* rocksaline MgN₂W: r2SCAN+SOC calculated band gap 1.2 eV
* RuSeTeTi₆ in P6̄2c: PBEsol mean atomic volume 17 Å^3/atom
* Ca3Mg2Cu2P4 in P-3m1: MACE-MPA-0+D3(BJ) (machine-learned potential) compression modulus 77 GPa
* Nb5Se4 in I4/m, +1.5% uniaxial strain along [100], other dimensions held: r²SCAN average nearest-neighbor distance ⟨dNN⟩ 2.653 Å, minimum first-shell distance around Nb 2.615 Å, maximum first-shell Nb–neighbour separation r_max 2.902 Å
* cubic scandium dodecaboride, under 6 GPa pressure: r²SCAN mean atomic volume 8 Å^3/atom; vs lab value: ScB12 (Fm-3m) at ambient pressure: volume 7.80 Å³/atom (diffraction)
* AlLuSe₄Zn in I4̄: r²SCAN elastic stiffness coefficient c13 30.31 GPa, elastic stiffness coefficient c33 33.43 GPa, elastic stiffness coefficient c44 21.52 GPa, Poisson's ratio (Hill) 0.342, longitudinal sound velocity vl (polycrystalline) 3.110 km s⁻¹, speed of sound (shear waves, polycrystal) 1.523 km s⁻¹
* Rb5AgO2Se in P4/mmm, on the lattice of Rb5AgO2Te: evGW@r2SCAN calculated band gap 3.3 eV
* Co₂Fe₃Ni₅ in P3m1: MVS mean density of states in a window of roughly ±0.2 eV centred on EF 0.981 states/eV per atom, spin polarization near EF -74.74 %, largest local magnetic moment (spin contribution) 2.727 Bohr magnetons
* ordered Hg₀.₂₅Cd₀.₇₅Se₀.₅Te₀.₅ in R3m: r²SCAN formation enthalpy -0.5 eV per atom
* CuIrLa in Imma: PET-MAD-S 1.6 (machine-learned potential) lowest zone-center optical phonon frequency (negative if imaginary) 66.25 cm^-1
* C₁₂H₁₆Cl₄N₂O₆Pt in P1̄: r2SCAN+D3(BJ) maximum first-shell C–neighbour separation r_max 1.492 Å
* Fr3CuAg2P2 in C2/m: HSE06 mean distance d_avg of the 3 nearest atoms from the P site 2.383 Å